Computed values

HSE06 hybrid DFT run on Nb2GaAl3 (R-3m), at 3 GPa finished: average DOS within approximately ±0.2 eV of the Fermi level = 0.481 states/eV per atom
HISS run on Ti3Cu4 (I4/mmm), +0.5% uniaxial strain along [001] finished: average DOS within approximately ±0.2 eV of the Fermi level = 0.305 states/eV per atom, spin polarization ratio near the Fermi energy = 4.84 %, maximum local spin moment = 0.698 μB, elastic strain energy = 0.148 meV atom⁻¹, uniaxial stress σ (positive in tension) = 0.714 GPa [measured: unstrained Ti3Cu4 (I4/mmm): ordered moment 0.17 μB (single crystal, for Ti, 5 K, single-crystal neutron diffraction)]
HSE06 hybrid DFT run on Ru2GeAl (P4/mmm) finished: average DOS within approximately ±0.2 eV of the Fermi level = 0.194 states/eV per atom, mean magnitude of the group velocity on the Fermi surface = 10.10 10⁵ m/s, arithmetic mean of the Voigt and Reuss shear moduli = 116.8 GPa, isotropic Young's modulus in the Voigt–Reuss–Hill (VRH) scheme = 301.8 GPa, single-crystal elastic constant C11 = 459.1 GPa, single-crystal elastic constant C12 = 140.4 GPa
r2SCAN-L run on TaZrS3Te (P3m1) finished: average DOS within approximately ±0.2 eV of the Fermi level = 0.598 states/eV per atom
DFT-LDA run on AgGaSn2 (P4/mmm) finished: average DOS within approximately ±0.2 eV of the Fermi level = 0.383 states/eV per atom, mean magnitude of the group velocity on the Fermi surface = 9.320 10⁵ m/s
DFT (PBEsol) run on ZrNbV2N4 (Pmm2) finished: average DOS within approximately ±0.2 eV of the Fermi level = 0.468 states/eV per atom, arithmetic mean of the Voigt and Reuss shear moduli = 183.5 GPa, isotropic Young's modulus in the Voigt–Reuss–Hill (VRH) scheme = 461.1 GPa, Voigt-Reuss-Hill Poisson ratio ν_VRH = 0.256, longitudinal wave velocity of the polycrystalline aggregate = 8.746 km s⁻¹, transverse elastic wave velocity in the polycrystal = 5.006 km s⁻¹
DFT-LDA run on Ag2CuMg (Pmm2) finished: average DOS within approximately ±0.2 eV of the Fermi level = 0.270 states/eV per atom, mean magnitude of the group velocity on the Fermi surface = 10.73 10⁵ m/s
r2SCAN meta-GGA run on Cu2HfP2 (P-3m1), at 8 GPa finished: average DOS within approximately ±0.2 eV of the Fermi level = 0.106 states/eV per atom
rev-vdW-DF2 run on Cs2KAuF6 (Fm-3m), on the lattice of Cs2KCuF6 (remark: doubtful: a missing or small moment may come from starting with too little spin, or none) finished: average DOS within approximately ±0.2 eV of the Fermi level = 0.993 states/eV per atom
r2SCAN meta-GGA run on SrPb2Bi (P4/mmm), biaxially strained by -1.6% in the (110) plane finished: average DOS within approximately ±0.2 eV of the Fermi level = 0.571 states/eV per atom, mean magnitude of the group velocity on the Fermi surface = 6.263 10⁵ m/s, elastic strain energy = 3.767 meV atom⁻¹, mean in-plane normal stress in the tension-positive convention = -1.187 GPa
DFT (PBEsol) run on TiIrCoAl (F-43m), at 4 GPa (remark: doubtful: the average over energy may be far from the value at the Fermi level itself, and can even change the other way) finished: average DOS within approximately ±0.2 eV of the Fermi level = 0.393 states/eV per atom, spin polarization ratio near the Fermi energy = 67.28 %
r2SCAN meta-GGA run on SrRh2B2N (I4/mmm), at 2.5 GPa finished: average DOS within approximately ±0.2 eV of the Fermi level = 0.226 states/eV per atom
DFT (PBEsol) run on Sr2Cd3O5 (Immm) finished: average DOS within approximately ±0.2 eV of the Fermi level = 0.091 states/eV per atom
N12 run on rock-salt TaC (Fm-3m) finished: average DOS within approximately ±0.2 eV of the Fermi level = 0.302 states/eV per atom, mean magnitude of the group velocity on the Fermi surface = 9.730 10⁵ m/s
r2SCAN+rVV10 run on TiNbNi2Zn2 (P-3m1), +1% uniaxial strain along [1-100] finished: average DOS within approximately ±0.2 eV of the Fermi level = 0.415 states/eV per atom, elastic strain energy = 0.947 meV atom⁻¹, uniaxial stress σ (positive in tension) = 2.344 GPa
MS0 run on Ta8Al (I4/mmm) finished: average DOS within approximately ±0.2 eV of the Fermi level = 1.025 states/eV per atom
HSE06 hybrid DFT run on A15 trivanadium silicide (Pm-3n) finished: average DOS within approximately ±0.2 eV of the Fermi level = 1.052 states/eV per atom
HSE06 hybrid DFT run on Rb2PdF5 (P4/mmm), at 7.5 GPa finished: average DOS within approximately ±0.2 eV of the Fermi level = 0.051 states/eV per atom
DFT-LDA run on CaAl2Ga4 (I4/mmm) finished: average DOS within approximately ±0.2 eV of the Fermi level = 0.404 states/eV per atom
optB88-vdW run on Sc3AgGa2 (P4/mmm) finished: average DOS within approximately ±0.2 eV of the Fermi level = 0.717 states/eV per atom
DFT (PBEsol) run on Ba2RuRhPb2 (P-4m2) finished: average DOS within approximately ±0.2 eV of the Fermi level = 0.762 states/eV per atom, arithmetic mean of the Voigt and Reuss shear moduli = 18.58 GPa, isotropic Young's modulus in the Voigt–Reuss–Hill (VRH) scheme = 48.01 GPa, single-crystal elastic constant C11 = 88.97 GPa, single-crystal elastic constant C12 = 39.04 GPa, single-crystal elastic constant C13 = 20.15 GPa
r2SCAN meta-GGA run on Ti5CN4 (P-6m2) finished: average DOS within approximately ±0.2 eV of the Fermi level = 0.371 states/eV per atom, spin polarization ratio near the Fermi energy = -12.58 %, maximum local spin moment = 0.610 μB
r2SCAN meta-GGA run on HfZrAuZn (P4mm) finished: average DOS within approximately ±0.2 eV of the Fermi level = 0.827 states/eV per atom, mean magnitude of the group velocity on the Fermi surface = 2.724 10⁵ m/s, free-carrier plasma energy averaged over all directions = 3.382 eV, unscreened plasma energy in the basal plane = 3.670 eV, c-axis Drude plasma frequency = 2.717 eV, orientation-averaged ρλ product = 13.97 10⁻¹⁶ Ω m²
r2SCAN meta-GGA run on Sr2PtPd (Fm-3m), using the Ca2PtPd cell parameters finished: average DOS within approximately ±0.2 eV of the Fermi level = 0.116 states/eV per atom